Calculated properties

ordered Sn0.5Ge0.5S, two-dimensional (2D) nanosheet by rev-vdW-DF2 → calculated lowest direct bandgap 1.444 eV
As1 Cs2 Se1 Y1 (No. 187), +2.4% uniaxial strain along [11-20], other dimensions held by SCAN (remark: doubtful: the gap is so narrow that the bands may be crossed or inverted) → calculated lowest direct bandgap 0.067 eV
Ga1 Sb1 Se3, two-dimensional (2D) nanosheet by hybrid DFT (HSE06) → calculated lowest direct bandgap 1.648 eV
ordered Hf0.5Ti0.5O2 (No. 123) by HSE03 → calculated lowest direct bandgap 2.633 eV
anti-Ruddlesden–Popper Ca4Bi2O, +3% uniaxial strain along [001], other dimensions held by PBE0@PBE → calculated lowest direct bandgap 2.623 eV
SrTiO3 (P4mm) by GW (G0W0@PBE) → calculated lowest direct bandgap 3.736 eV; vs measured: SrTiO3 (Pm-3m): smallest direct gap = 3.74 eV (photoelectrolysis quantum efficiency)
KI (potassium iodide), two-dimensional (2D) nanosheet by PBEsol+SOC → calculated lowest direct bandgap 3.785 eV
Se4 Sn1 Zr1 (No. 164), -1% biaxial strain in the (0001) plane by PBE0 → calculated lowest direct bandgap 2.331 eV
CdSn3O4 (P4mm) by PBEsol+D3(BJ) → calculated lowest direct bandgap 1.149 eV
3C-aluminium nitride, -1.6% biaxial strain in the (001) plane by DFT (r2SCAN) → calculated lowest direct bandgap 4.938 eV; vs measured: AlN (F-43m): smallest direct gap = 5.93 eV (film, spectroscopic ellipsometry)
ordered Al0.5Ga1.5O3 (No. 146), +1.5% biaxial strain in the (0001) plane by r2SCAN+D3(BJ) → calculated lowest direct bandgap 3.557 eV; vs measured: Al0.5Ga1.5O3 (alloy, monoclinic beta, C2/m): band gap = 5.15 eV (film, XPS energy loss onset)
orthorhombic tridymite (silicon dioxide) (No. 20), +1.5% biaxial strain in the (001) plane by HSE06@PBE → calculated lowest direct bandgap 7.358 eV; vs measured: unstrained SiO2 (P42/mnm): optical gap = 8.75 eV (single crystal, 290 K, optical absorption threshold)
Pb2ZrTiO6 (lead zirconate titanate 50/50) (No. 99) by GW (G0W0@PBE) → calculated lowest direct bandgap 3.250 eV
LiOH (P4/nmm), -0.75% uniaxial strain along [100] by GW (G0W0@PBE) → calculated lowest direct bandgap 7.504 eV
Ba2 O6 Se1 Sr1 (No. 148), on the lattice of Ba2SrTeO6 by HSE06@PBE → calculated lowest direct bandgap 3.900 eV
InP (indium(III) phosphide) by HSE06@PBE → calculated lowest direct bandgap 1.057 eV; vs measured: band gap = 1.34 eV (cubic, 293 K)
Br2 Cu1 Li1 (No. 115), +1.5% biaxial strain in the (001) plane by B3PW91 → calculated lowest direct bandgap 2.980 eV
Li3PO4 (Pnma) by hybrid DFT (HSE06) → calculated lowest direct bandgap 7.815 eV; vs measured: optical gap = 8.16 eV (single crystal, 293 K, optical absorption edge at K = 100 cm-1)
I1 O3 Rb1 (No. 160) by HSE06@PBE → calculated lowest direct bandgap 3.850 eV; vs measured: optical gap = 4.0 eV (at an unstated temperature)
beta-indium(II) selenide, at 2 GPa by GW (G0W0@PBEsol) → calculated lowest direct bandgap 1.071 eV; vs measured: InSe (P63/mmc) at ambient pressure: band gap = 1.27 eV (300 K, optical absorption)
BiSeCl (Pnma), at 3 GPa by optB88-vdW (remark: doubtful: the cell's symmetry or starting geometry may have kept it from a lower structure) → calculated lowest direct bandgap 1.833 eV
ordered AlSb0.8As0.2 (No. 82) by DFT (PBEsol) → calculated lowest direct bandgap 1.477 eV
AlBP2 (P3m1) by LDA (VWN) → calculated lowest direct bandgap 1.267 eV
ordered Ge0.5Si0.5O2 (No. 31), +0.8% biaxial strain in the (001) plane by DFT (PBE) → calculated lowest direct bandgap 2.632 eV